Calculated properties

- rhombohedral Bi2S3 (space group No. 166): PBE+D3(BJ) volume 25.4 Å³/atom; vs expt.: Bi2S3 (Pnma): volume 25.11 Å³/atom (diffraction)